{"compound": "scheelite gadolinium vanadate", "method": "r2SCAN+U", "formation energy [eV/atom]": -3.2}
{"compound": "SnCrCs₂Cl₆", "space_group": "I4/mmm", "method": "r2SCAN+U+rVV10", "formation energy [eV/atom]": -1.7}
{"compound": "PtPdMn₄", "space_group": "P4/mmm", "method": "r2SCAN meta-GGA", "formation energy [eV/atom]": -0.4}
{"compound": "Zn₂Sr", "space_group": "P6/mmm", "method": "r2SCAN meta-GGA", "formation energy [eV/atom]": -0.2}
{"compound": "Pb₂Pt", "space_group": "Fm-3m", "method": "r2SCAN meta-GGA", "formation energy [eV/atom]": -0.2}
{"compound": "AuRbSe₂", "space_group": "Immm", "method": "r2SCAN+rVV10", "formation energy [eV/atom]": -0.6}
{"compound": "Cd₂OS", "space_group": "C222", "method": "HSE06 hybrid DFT", "formation energy [eV/atom]": -0.8}
{"compound": "GaPtY", "space_group": "Pnma", "method": "GGA-PBE", "formation energy [eV/atom]": -1.1}
{"compound": "TbB3O6", "space_group": "P21", "method": "GGA-PBE", "formation energy [eV/atom]": -2.7}
{"compound": "SnCs₃Cl", "space_group": "P6₃/mmc", "method": "GGA-PBE", "formation energy [eV/atom]": -0.7}
{"compound": "EuAu2Al2", "space_group": "I4/mmm", "method": "r2SCAN meta-GGA", "formation energy [eV/atom]": -0.6}
{"compound": "barium pyrosulfate (BaS₂O₇)", "space_group": "C2", "method": "HSE06 hybrid DFT", "formation energy [eV/atom]": -1.8}
{"compound": "Al₄Ga₆Au₂Pt₃", "space_group": "R-3m", "method": "r2SCAN meta-GGA", "formation energy [eV/atom]": -0.6}
{"compound": "scheelite-type BaMoO4", "space_group": "I41/a", "method": "r2SCANh", "formation energy [eV/atom]": -2.7, "measured": "formation enthalpy -1547 kJ/mol (powder, 298.15 K, solution calorimetry)"}
{"compound": "CaCu3Sn4O12", "space_group": "Im-3", "method": "r2SCAN meta-GGA", "formation energy [eV/atom]": -1.7}
{"compound": "HgCuLi₄O₄", "space_group": "Pmm2", "method": "r2SCAN meta-GGA", "formation energy [eV/atom]": -1.4}